- orthorhombic scandium vanadate (space group Cmcm): LDA (remark: doubtful: it includes the strain energy of another functional's geometry) energy of formation -3.2 eV/atom
- cubic Sc3WO (scandium tungsten oxide) (space group Pm-3m): N12-SX calculated band gap 0.0 eV
- orthorhombic Ca2RhSi (calcium rhodium silicide) (space group Amm2): r²SCAN phonon-limited resistivity at 300 K 28 μΩ cm
- tetragonal Pt-Ir-Cu compound PtIr2Cu (space group P4/mmm): rev-vdW-DF2 (remark: doubtful) density of states within about 0.2 eV of the Fermi level 1.247 states/eV per atom, mean Fermi velocity 3.462 10⁵ m/s
- hexagonal Ca4N2ClI (space group P-6m2): LDA volume 20 Å³/atom
- orthorhombic Bi2S2BrI (space group Pmm2): r2SCAN+D4 energy of formation -0.7 eV/atom
- rhombohedral Y3C2 (yttrium carbide) (space group R-3m): optB88-vdW energy of formation -0.5 eV/atom
- cubic Ir-Ru compound IrRu7 (space group Fm-3m): PBEsol bulk modulus 350 GPa
- hexagonal Sc-Cu-Sn compound ScCuSn (space group P6_3mc): HSE06 lowest optical phonon at the zone centre (negative if imaginary) 98.25 cm⁻¹
- MoRhPt2Al4 (space group P4mm): PBEsol (remark: without LO-TO splitting) top optical phonon 360 cm-1
- tetragonal Ca-Mg-Y compound CaMg6Y (space group P4/mmm): LDA density of states within about 0.2 eV of the Fermi level 0.789 states/eV per atom
- Mo3IrPt2 (space group P4/mmm): OFR2 energy of formation -0.3 eV/atom
- cubic V-Mn-Fe-Sn compound VMnFeSn (space group F-43m), in the TaMnFeSn lattice: r²SCAN (remark: doubtful) mean distance to the nearest neighbour 2.638 Å, mean distance from the V site to its 8 nearest neighbours 2.638 Å
- MgZnCd2Te2Se2 (space group Cm): PBEsol hole mass (harmonic mean over directions) 0.208 m_e, shear modulus (Hill average) 15.92 GPa, Young's modulus (Hill average) 42.87 GPa, highest zone-centre vibration of the computed cell 292.7 cm⁻¹, energy of mixing from MgZnCd2Te4 and MgZnCd2Se4 in the Cm structure 28.25 meV/atom, Poisson's ratio (Hill average) 0.347
- monoclinic Ti2CdCl4 (titanium cadmium chloride) (space group C2/m), 2 GPa: SCAN+rVV10 volume 22 Å³/atom
- Ta (space group Im-3m): LDA density of states within about 0.2 eV of the Fermi level 1.314 states/eV per atom, mean Fermi velocity 6.217 10⁵ m/s, Drude plasma energy (mean over directions) 9.443 eV, resistivity times mean free path, ρλ (mean over directions) 3.976 10⁻¹⁶ Ω m²; vs measured: plasma energy = 6.2 eV
- rhombohedral AuLaO2 (gold lanthanum oxide) (space group R-3m), in the AgLaO2 lattice: DSH calculated band gap 4.9 eV
- tetragonal Mg-In compound MgIn8 (space group I4/mmm): PBEsol lowest optical phonon at the zone centre (negative if imaginary) 32.37 cm⁻¹
- CaWSeO3 (space group P1): WC (remark: doubtful: it includes the strain energy of another functional's geometry) energy of mixing from CaWO4 and CaWSe4 in the I41/a structure 103.3 meV/atom
- tetragonal Cs2HgGeSe4 (space group I-42m), uniaxial strain ε = -2.4% along [110]: r²SCAN calculated band gap 1.9 eV
- hexagonal RbCdSb (rubidium cadmium antimonide) (space group P6_3/mmc): r²SCAN volume 37 Å³/atom
- cubic Ir-Rh-Cd-Ga compound IrRhCdGa (space group F-43m): PBEsol bulk modulus 204 GPa
- lonsdaleite-type tin: r²SCAN lattice constant a 4.629 Å, lattice constant c 7.624 Å, density 5.574 g/cm³, mean distance to the nearest neighbour 2.839 Å; vs measured: Sn (β (white, body-centred tetragonal), I41/amd): density = 7.29 g/cm³
- monoclinic ordered Al2Se1.5S1.5 (space group Cm), uniaxial strain ε = -1% along [001]: revPBE0 calculated smallest direct gap 3.184 eV
- hexagonal Ti4AlSiN2 (space group P-6m2): HSE06 density of states within about 0.2 eV of the Fermi level 0.362 states/eV per atom
- cubic K2AuI (potassium gold iodide) (space group Fm-3m): SCAN+rVV10 volume 34 Å³/atom
- cubic V-Cr compound V3Cr (space group Fm-3m): PBEsol bulk modulus 218 GPa
- monoclinic Hf-Ti-Mo-Ga compound HfTi5Mo2Ga4 (space group C2/m): vdW-DF2 (remark: doubtful: it includes the strain energy of another functional's geometry) energy of formation -0.2 eV/atom
- orthorhombic Mo-Pt compound MoPt2 (space group Immm), (100) in-plane biaxial strain of -1.6%: PBEsol volume 15 Å³/atom; vs measured: unstrained MoPt2 (Immm): volume = 14.77 Å³/atom (diffraction)
- CoPdNi2N (space group P4/mmm): PBEsol (remark: not the ground state) elastic constant C33 384.0 GPa, elastic constant C44 75.93 GPa, highest zone-centre vibration of the computed cell 679.5 cm⁻¹, largest spin moment on one atom 1.361 μB, Poisson's ratio (Hill average) 0.358, longitudinal speed of sound in a polycrystal 6.019 km/s
- orthorhombic Hf2CN (space group Pmma), in the Nb2CN lattice: r²SCAN electron-phonon coupling constant λ 0.464, electrons' mean free path at 300 K 7.426 nm
- tetragonal Ir2Ni2GeSi (space group P4mm): HSE06 lowest optical phonon at the zone centre (negative if imaginary) 69.10 cm⁻¹